1. Sc$_{6}$AlGaO [P4/nmm, No. 129]: hybrid DFT (HSE06) theoretical E$_{g}$ 0.00 eV
2. Ca3HfTiO7 [I4mm], at 12 GPa: DFT-PBEsol hole effective mass (harmonic mean over directions) 1.282 m0
3. ordered MoSSe$_{0.5}$Te$_{0.5}$, nanosheet, in-plane ε$_{xx}$ = ε$_{yy}$ = +2.4%: HSE12s theoretical smallest valence-to-conduction band gap at the same k-point 1.509 eV
4. ordered Mg$_{0.5}$Cd$_{0.5}$S$_{0.5}$Se$_{0.5}$ [R3m, No. 160], in the MgZnSSe lattice: DFT (r2SCAN) hole effective mass (harmonic mean over directions) 0.478 m0
5. C$_{7}$H$_{4}$I$_{2}$O [P2$_{1}$, No. 4]: rVV10 (remark: without LO-TO splitting) top zone-centre optical mode 3119 cm⁻¹
6. YNi$_{4}$Cd [F-43m, No. 216], under biaxial strain of -0.5% in the (001) plane: DFT (LDA) electronic density of states near the Fermi level (within about 0.2 eV) 0.775 states/eV per atom
7. RuCo$_{2}$Ni [Cm, No. 8], at 8 GPa: DFT-PBEsol length of lattice vector a 8.195 Å, unit cell dimension b 2.488 Å, c-axis lattice parameter 4.292 Å, ρ 10.70 g/cm3, avg. NN distance r$_{NN}$ 2.444 Å, minimum first-shell distance around Ru 2.467 Å
8. C$_{3}$H$_{3}$ClN$_{2}$O$_{3}$ [P2$_{1}$/m, No. 11]: r2SCAN+D3(BJ) average distance from the Cl site to the atoms in its nearest-neighbour shell 1.678 Å
9. Ni$_{3}$AgCu$_{2}$Au$_{2}$ [R3m, No. 160]: r2SCAN+rVV10 electronic density of states near the Fermi level (within about 0.2 eV) 0.786 states/eV per atom
10. Ag2HfSe3 [C2/m], at 1 GPa: hybrid DFT (HSE06) theoretical smallest valence-to-conduction band gap at the same k-point 1.597 eV
11. Zr2WTi2C5 [R3m], +2% uniaxial strain along [0001], other dimensions held: AM05 electronic density of states near the Fermi level (within about 0.2 eV) 0.246 states/eV per atom
12. Hf2V3Rh [R-3m]: DFT (LDA) theoretical E$_{g}$ 0.00 eV
13. BaHg$_{2}$BiSb [P2$_{1}$/m, No. 11]: DFT-PBEsol atomic volume 30.9 Å^3/atom
14. UCo$_{2}$Ni$_{2}$In [Pm, No. 6]: SevenNet-0 (machine-learned potential) Voigt–Reuss–Hill shear modulus 26.25 GPa, isotropic Young's modulus in the Voigt–Reuss–Hill (VRH) scheme 74.53 GPa, highest Γ-point phonon frequency of the simulation cell 297.6 cm⁻¹, relative energy E$_{rel}$ (reference: Imm2 ordering) -4.604 meV/atom, ν$_{H}$ 0.420, polycrystalline longitudinal elastic wave velocity v$_{l}$ 4.055 km/s
15. C$_{3}$H$_{6}$N$_{8}$ [P-1, No. 2], under biaxial strain of +2% in the (001) plane: HISS theoretical smallest valence-to-conduction band gap at the same k-point 5.973 eV
16. C$_{2}$H$_{6}$N$_{10}$S$_{2}$ [P-1, No. 2], at 4.5 GPa: r2SCAN+D3(BJ) (remark: without LO-TO splitting) top zone-centre optical mode 3204 cm⁻¹
17. Sc$_{6}$AlN$_{7}$ [I4/mmm, No. 139], at 1.5 GPa: N12 electronic density of states near the Fermi level (within about 0.4 eV) 0.035 states/eV per atom
18. ordered Hf$_{0.8}$Zr$_{0.2}$Mn [P4/mmm, No. 123], ferromagnetically ordered: DFT (r2SCAN) electronic density of states near the Fermi level (within about 0.4 eV) 1.167 states/eV per atom, spin polarization P close to the Fermi level -34.85 %, maximum site-projected spin moment 1.557 Bohr magnetons
19. InSbF$_{6}$ [C2/m, No. 12], +3% strain along [100], no Poisson relaxation: B3LYP theoretical E$_{g}$ 4.50 eV
20. ordered GaAs$_{0.5}$Sb$_{0.5}$ [P3m1, No. 156]: DFT-PBEsol theoretical E$_{g}$ 0.00 eV; vs measured: GaAs0.5Sb0.5 (alloy, F-43m): band gap = 0.81 eV
21. ordered Ga$_{0.5}$Al$_{0.5}$P$_{0.5}$As$_{0.5}$ [P3m1, No. 156], under biaxial strain of +1.5% in the (0001) plane: hybrid DFT (HSE06) theoretical smallest valence-to-conduction band gap at the same k-point 1.784 eV, hole effective mass (harmonic mean over directions) 0.244 m0
22. lead iron tantalate [P4/mmm, No. 123]: DFT (r2SCAN) (remark: not the ground state; doubtful: the k-mesh, or the interpolation on it, may be too coarse) maximum site-projected spin moment 4.105 Bohr magnetons; vs measured: Pb2FeTaO6 (alloy, R3m): ordered moment = 3.08 μB (for Fe, 10 K, neutron powder diffraction)
23. Fe$_{6}$CoSi$_{7}$ [P4/mmm, No. 123]: DFT-PBEsol atomic volume 10.2 Å^3/atom
24. UReB$_{3}$ [P6$_{3}$/mmc, No. 194], under biaxial strain of +3.6% in the (0001) plane: r2SCAN+SOC atomic volume 12.0 Å^3/atom; vs measured: unstrained UReB3 (P63/mmc): volume = 11.40 Å³/atom (diffraction)
25. C$_{2}$Cl$_{4}$N$_{3}$As [Cmcm, No. 63]: DFT (r2SCAN) (remark: doubtful: it includes the strain energy of another functional's geometry) formation energy per atom -0.05 eV atom⁻¹
26. Co$_{2}$AgSn$_{4}$ [R-3m, No. 166]: DFT-PBEsol electronic density of states near the Fermi level (within about 0.2 eV) 0.531 states/eV per atom, Voigt–Reuss–Hill shear modulus 45.82 GPa, isotropic Young's modulus in the Voigt–Reuss–Hill (VRH) scheme 119.8 GPa, elastic stiffness constant C$_{11}$ 156.6 GPa, elastic stiffness constant C$_{12}$ 79.38 GPa, elastic stiffness constant C$_{13}$ 70.22 GPa
27. hexagonal diamond Si [P63/mmc], +0.75% shear strain between [11-20] and [0001]: sX-LDA theoretical E$_{g}$ 0.65 eV; vs measured: unstrained Si (4-layer polytype, P63/mmc): band gap = 1.2 eV (optical transmission)
28. Mg2PtO4 [Cmmm]: hybrid DFT (HSE06) formation energy per atom -1.90 eV atom⁻¹
29. Ba2Li2HfS5 [C2/m]: DFT (r2SCAN) formation energy per atom -2.03 eV atom⁻¹
30. Ag2CrSe2F [Pmmn], no spin: WC (remark: doubtful: it includes the strain energy of another functional's geometry) total energy with respect to the ferromagnetically initialized calculation 1228 meV per Cr atom
31. La$_{2}$CuN$_{3}$ [Immm, No. 71], under biaxial strain of +1.2% in the (100) plane: hybrid DFT (HSE06) atomic volume 15.1 Å^3/atom
32. La4Zn4SiGe3 [C2]: DFT-PBEsol length of lattice vector a 6.026 Å, unit cell dimension b 14.61 Å, c-axis lattice parameter 6.026 Å, ρ 6.655 g/cm3, avg. NN distance r$_{NN}$ 2.693 Å, ∠(a, c) of the conventional cell 90.22 deg